## AuCuGa2O4 (space group P-6m2)
HSE06 results
calculated lowest direct bandgap: 2.884 eV

## NiCu5(11-20) slab (space group P-3m1, No. 164), 6.3 Å thick film
r2SCAN+rVV10 results
electronic density of states near the Fermi level (within about 0.2 eV): 0.445 states/eV per atom
spin polarization ratio near the Fermi energy: -26.88 %
largest single-site spin moment (m_max): 0.871 μ_B

## Sn2GeTe3Se (space group Cm, No. 8)
HSE06 results
atomic volume: 30.2 Å^3/atom

## K3NbO2S2 (space group Fmm2, No. 42)
r2SCAN results
direction-averaged hole mass mh (harmonic mean): 1.864 m₀
Voigt–Reuss–Hill shear modulus: 8.78 GPa
Hill-averaged Young's modulus: 22.29 GPa
Voigt-Reuss-Hill Poisson ratio ν_VRH: 0.270
longitudinal wave speed cL in a polycrystal: 3.430 km s⁻¹
S-wave velocity of the polycrystalline material: 1.926 km s⁻¹

## La2Sb(1 1 0) slab (space group Pnma, No. 62), 8.1 Å thick film
r2SCAN results
work function φ: 2.86 eV

## Sc3Sb2S(11-20) slab (space group P-3m1, No. 164), 7.8 Å thick film
HSE06 results
calculated bandgap energy: 0.00 eV

## Zr4CoNi3Ge4 (space group I-42m, No. 121)
r2SCAN results
remark: doubtful: it includes the strain energy of another functional's geometry
formation energy per atom: -0.76 eV per atom

## Pt3AuZn2(1 1 0) slab (space group P4/mmm, No. 123), 6.0 Å thick film
HSE06 results
work function φ: 5.09 eV

## In2Al3P3As2 (space group Cm, No. 8), substitutional Sn impurity at the P site (next to 4 Al), x_Sn = 16.7%
LDA results
calculated width of the largest electronic gap close to EF: 0.471 eV
calculated energy separation between the highest filled and lowest empty states: 0.000 eV

## GeO2(1 0 0) slab (space group Pnma, No. 62), 7.2 Å thick film
PBEsol results
calculated lowest direct bandgap: 2.290 eV
experiment: bulk GeO2 (rutile, P42/mnm): band gap 4.68 eV (10 K, optical absorption)

## BiNbO4 (space group C2/c, No. 15)
HSE03 results
calculated width of the largest electronic gap close to EF: 3.478 eV
calculated energy separation between the highest filled and lowest empty states: 3.478 eV
experiment: BiNbO4 (phase not stated): band gap 2.6 eV

## Sn3GeSi2(0 1 0) slab (space group Cm, No. 8), 6.4 Å film with H-terminated surfaces
HISS results
remark: doubtful: this k-mesh is coarse for a metal
electron affinity (EA): 3.04 eV

## ZrNb2CN2(10-10) slab (space group P-3m1, No. 164), 5.5 Å thick film
optB88-vdW results
work function φ: 4.45 eV

## NiAs-type TiSe, substitutional Cu impurity at the Ti site, 1 in every 18 substituted
PET-OMat-S (machine-learned potential) results
ΔE_sub: 1.71 eV

## NiFe (space group P63/mmc, No. 194), substitutional Mn impurity at the Ni site, 1 in every 18 substituted
PBEsol results
electronic density of states near the Fermi level (within about 0.4 eV): 1.230 states/eV per atom
spin polarization ratio near the Fermi energy: -18.28 %
largest single-site spin moment (m_max): 2.458 μ_B

## Ca3CrN3(0 0 1) slab (space group Cmcm, No. 63), 5.0 Å thick film
r2SCAN results
calculated bandgap energy: 0.53 eV

## LaRhAl2(1 1 0) slab (space group Cmcm, No. 63), 11.8 Å thick film
r2SCAN+SOC results
electronic density of states near the Fermi level (within about 0.2 eV): 0.701 states/eV per atom

## Sc2Zn3Al (space group P63/mmc, No. 194), neutral Zn vacancy defect, 36 atoms per supercell
LDA results
electronic density of states near the Fermi level (within about 0.4 eV): 0.832 states/eV per atom

## CaInF6(0 0 1) slab (space group Fm-3m, No. 225), 17.2 Å thick film
LDA results
remark: doubtful
work function φ: 9.72 eV

## Nb2PtSi2 (space group P4/mbm, No. 127), substitutional Co impurity at the Pt site, 1 in every 6 substituted
r2SCAN+rVV10 results
electronic density of states near the Fermi level (within about 0.4 eV): 0.515 states/eV per atom

## RuO3(11-20) slab (space group P6322, No. 182), 4.7 Å thick film
HSE06 results
remark: doubtful
electron affinity (EA): 6.55 eV

## Hf3Ta4TiSi4 (space group Amm2, No. 38)
MACE-MPA-0 (machine-learned potential) results
compression modulus: 180 GPa

## MgLaNi2P2 (space group P-3m1), (11-20) surface, 7.9 Å film
N12 results
work function φ: 3.36 eV

## UScS3 (space group Cmcm, No. 63), substitutional Sb impurity at the S site (site 1 of 2), x_Sb = 16.7%
PBEsol results
length of lattice vector a: 3.662 angstrom
b-axis lattice constant: 12.26 angstrom
unit-cell edge length c: 9.218 angstrom
average of the 4 shortest interatomic distances from the doping site: 2.988 angstrom
relative variation of the volume per atom: 5.393 %

## Cs2TlVSe4 (space group I-42m), (001) surface, 11.5 Å film
HISS results
calculated bandgap energy: 1.99 eV

## MgCdZnS3 (space group Cm, No. 8), neutral S vacancy defect (next to 2 Cd, 1 Mg and 1 Zn), 36-atom supercell, elemental reference states
PBEsol results
ΔEf: 2.93 eV

## ZrRuAl (space group Cmcm)
HSE06 results
electronic density of states near the Fermi level (within about 0.4 eV): 0.414 states/eV per atom

## ZnSnSiO5 (space group C2/c)
r2SCAN results
Si–neighbour distance averaged over the 4 closest atoms: 1.638 angstrom

## KZrO3 (space group C2/m, No. 12)
r2SCAN+rVV10 results
calculated bandgap energy: 3.73 eV

## MgTe (space group P42/mnm)
HSE06 results
remark: doubtful: the cell is unstable against strain in DFT
Voigt–Reuss–Hill shear modulus: 6.12 GPa
Hill-averaged Young's modulus: 17.32 GPa
elastic constant C11: 34.04 GPa
elastic constant C12: 32.57 GPa
elastic constant C13: 29.01 GPa
elastic constant C33: 61.90 GPa

## Mg3Y3Ir2Au (space group P-62m), (10-10) surface, 12.7 Å film
HSE06 results
work function φ: 2.88 eV

## K3H2F(1 0 0) slab (space group Immm, No. 71), 5.8 Å thick film
r2SCAN+rVV10 results
electron affinity (EA): 0.49 eV